Computed values

ordered Zr0.5Ti0.5O2(001) (No. 13) (10.3 Å film) was studied in HSEsol, where its theoretical E_gap equals 3.78 eV. Experiment gives bulk Zr0.5Ti0.5O2 (alloy, Pbcn) a band gap of 3.65 eV (diffuse reflectance at room temperature).